Relaxed structures from a DFT study of Y on Si's site in Si (Fd-3m)

They can include metastable forms and reference structures, such as a clean host or a free molecule. Learned potentials proposed many of the starting structures, and made any amorphous part.

A periodic cell (Si53Y, charge +2, atomic moments summing to 0.5 μB), relaxed in r2SCAN with forces of up to 0.15 eV/Å left:
54
Lattice="8.1665 -8.1665 0 8.1665 0 8.1665 0 -8.1665 8.1665" pbc="T T T"
Y 8.851 -7.479 1.793
Si 4.766 -3.401 2.121
Si 6.956 -5.602 2.319
Si 2.564 -1.206 2.314
Si 8.865 -10.312 3.404
Si 6.019 -7.468 3.405
Si 3.369 -4.798 3.415
Si 7.53 -8.803 4.668
Si 10.162 -6.173 4.659
Si 4.699 -6.112 4.833
Si 2.056 -3.466 4.834
Si 7.474 -3.338 4.831
Si 4.832 -0.692 4.832
Si 6.14 -10.195 6.004
Si 11.582 -10.215 6.131
Si 8.848 -7.485 6.095
Si 6.115 -4.752 6.13
Si 8.823 -12.999 6.16
Si 3.335 -7.512 6.161
Si 7.511 -11.503 7.403
Si 4.83 -8.826 7.404
Si 10.21 -8.842 7.447
Si 7.489 -6.124 7.446
Si 12.866 -6.14 7.402
Si 10.189 -3.469 7.401
Si 4.766 -3.4 7.497
Si 7.622 -0.544 7.543
Si 1.897 -6.27 7.553
Si 6.021 -12.819 8.649
Si 3.512 -10.316 8.648
Si 11.521 -12.98 8.78
Si 8.841 -10.185 8.816
Si 14.341 -10.157 8.784
Si 6.149 -7.494 8.816
Si 11.55 -7.474 8.817
Si 8.855 -4.783 8.818
Si 10.215 -11.558 10.131
Si 12.92 -8.845 10.136
Si 4.777 -6.121 10.132
Si 7.485 -3.41 10.136
Si 7.501 -8.833 10.182
Si 10.197 -6.134 10.183
Si 14.298 -12.934 11.515
Si 11.567 -10.203 11.516
Si 11.677 -15.674 11.561
Si 8.829 -12.824 11.561
Si 6.164 -10.169 11.58
Si 8.849 -7.484 11.557
Si 12.931 -11.57 12.839
Si 10.219 -8.852 12.885
Si 7.481 -6.115 12.885
Si 11.552 -12.947 14.165
Si 14.36 -15.619 14.324
Si 8.88 -10.139 14.323

A periodic cell (Si53Y, atomic moments summing to 0.4 μB), relaxed in r2SCAN:
54
Lattice="8.1665 -8.1665 0 8.1665 0 8.1665 0 -8.1665 8.1665" pbc="T T T"
Y 8.834 -7.486 1.623
Si 4.765 -3.408 1.995
Si 6.988 -5.62 2.381
Si 2.537 -1.165 2.367
Si 8.842 -10.292 3.414
Si 6.038 -7.491 3.416
Si 3.4 -4.768 3.383
Si 7.509 -8.824 4.702
Si 10.189 -6.147 4.7
Si 4.709 -6.131 4.793
Si 2.037 -3.455 4.792
Si 7.493 -3.347 4.792
Si 4.821 -0.673 4.79
Si 6.129 -10.204 6.052
Si 11.583 -10.218 6.102
Si 8.849 -7.484 6.104
Si 6.114 -4.751 6.103
Si 8.881 -12.994 6.155
Si 3.337 -7.452 6.159
Si 7.52 -11.547 7.402
Si 10.217 -8.853 7.448
Si 4.785 -8.815 7.403
Si 12.912 -6.156 7.399
Si 7.48 -6.116 7.448
Si 10.18 -3.423 7.4
Si 4.765 -3.402 7.478
Si 1.934 -6.228 7.58
Si 7.594 -0.575 7.575
Si 6.069 -12.875 8.679
Si 3.464 -10.269 8.682
Si 11.545 -12.954 8.766
Si 8.841 -10.2 8.816
Si 14.318 -10.182 8.767
Si 6.134 -7.494 8.815
Si 11.564 -7.477 8.814
Si 8.856 -4.768 8.814
Si 10.226 -11.563 10.144
Si 12.93 -8.858 10.143
Si 4.77 -6.109 10.142
Si 7.475 -3.404 10.144
Si 7.488 -8.846 10.186
Si 10.206 -6.127 10.183
Si 14.311 -12.946 11.536
Si 6.125 -10.21 11.549
Si 11.555 -10.188 11.537
Si 11.658 -15.644 11.579
Si 8.859 -12.844 11.582
Si 8.848 -7.486 11.555
Si 12.933 -11.568 12.855
Si 10.205 -8.839 12.922
Si 7.493 -6.129 12.922
Si 11.567 -12.934 14.215
Si 14.357 -15.684 14.321
Si 8.818 -10.144 14.321

A periodic cell (Si53Y, charge +2, net moment 1 μB), relaxed in HSE06:
54
Lattice="8.1665 -8.1665 0 8.1665 0 8.1665 0 -8.1665 8.1665" pbc="T T T"
Y 8.849 -7.482 1.772
Si 4.766 -3.402 2.114
Si 6.961 -5.606 2.312
Si 2.561 -1.202 2.309
Si 8.856 -10.305 3.403
Si 6.025 -7.475 3.403
Si 3.372 -4.795 3.419
Si 7.529 -8.802 4.685
Si 10.162 -6.173 4.675
Si 4.706 -6.117 4.83
Si 2.05 -3.459 4.829
Si 7.479 -3.342 4.827
Si 4.825 -0.686 4.827
Si 6.135 -10.198 6.014
Si 11.587 -10.222 6.131
Si 8.847 -7.485 6.11
Si 6.11 -4.747 6.131
Si 8.838 -13.007 6.162
Si 3.325 -7.495 6.164
Si 7.522 -11.508 7.395
Si 4.824 -8.814 7.396
Si 10.216 -8.849 7.447
Si 7.483 -6.118 7.448
Si 12.87 -6.15 7.398
Si 10.182 -3.464 7.395
Si 4.767 -3.4 7.507
Si 7.623 -0.544 7.546
Si 1.891 -6.275 7.565
Si 6.023 -12.82 8.64
Si 3.512 -10.314 8.64
Si 11.514 -12.985 8.768
Si 8.843 -10.186 8.818
Si 14.347 -10.154 8.777
Si 6.147 -7.493 8.818
Si 11.55 -7.475 8.82
Si 8.855 -4.782 8.819
Si 10.22 -11.562 10.127
Si 12.925 -8.851 10.131
Si 4.772 -6.114 10.126
Si 7.481 -3.408 10.132
Si 7.502 -8.833 10.186
Si 10.197 -6.133 10.187
Si 14.299 -12.937 11.516
Si 11.563 -10.2 11.515
Si 11.671 -15.665 11.559
Si 8.837 -12.831 11.56
Si 6.161 -10.172 11.583
Si 8.85 -7.484 11.566
Si 12.931 -11.568 12.837
Si 10.222 -8.851 12.892
Si 7.482 -6.112 12.891
Si 11.557 -12.944 14.172
Si 14.367 -15.63 14.324
Si 8.87 -10.133 14.323

A periodic cell (Si53Y, charge +2, net moment 1 μB), relaxed in DD-RSH-CAM:
54
Lattice="8.1665 -8.1665 0 8.1665 0 8.1665 0 -8.1665 8.1665" pbc="T T T"
Y 8.849 -7.482 1.784
Si 4.766 -3.402 2.111
Si 6.957 -5.602 2.314
Si 2.564 -1.206 2.311
Si 8.854 -10.304 3.401
Si 6.026 -7.478 3.402
Si 3.372 -4.795 3.419
Si 7.53 -8.802 4.684
Si 10.161 -6.175 4.673
Si 4.705 -6.119 4.829
Si 2.049 -3.46 4.829
Si 7.48 -3.342 4.827
Si 4.826 -0.685 4.827
Si 6.136 -10.198 6.014
Si 11.588 -10.222 6.13
Si 8.847 -7.485 6.111
Si 6.11 -4.746 6.13
Si 8.84 -13.011 6.165
Si 3.322 -7.493 6.167
Si 7.525 -11.507 7.393
Si 4.825 -8.812 7.394
Si 10.216 -8.849 7.447
Si 12.87 -6.152 7.396
Si 7.482 -6.117 7.447
Si 10.179 -3.465 7.393
Si 4.766 -3.4 7.509
Si 1.882 -6.283 7.573
Si 7.631 -0.535 7.555
Si 6.022 -12.819 8.637
Si 3.513 -10.315 8.636
Si 11.51 -12.989 8.764
Si 8.844 -10.186 8.819
Si 14.35 -10.15 8.772
Si 6.147 -7.492 8.819
Si 11.55 -7.476 8.82
Si 8.854 -4.782 8.819
Si 10.222 -11.563 10.124
Si 12.926 -8.853 10.129
Si 4.771 -6.112 10.124
Si 7.479 -3.407 10.13
Si 7.502 -8.832 10.186
Si 10.197 -6.134 10.187
Si 14.299 -12.937 11.516
Si 11.563 -10.2 11.515
Si 11.67 -15.663 11.557
Si 8.839 -12.832 11.559
Si 6.161 -10.172 11.583
Si 8.85 -7.484 11.567
Si 12.931 -11.568 12.837
Si 10.222 -8.851 12.892
Si 7.482 -6.113 12.892
Si 11.556 -12.944 14.172
Si 14.37 -15.632 14.326
Si 8.867 -10.129 14.326
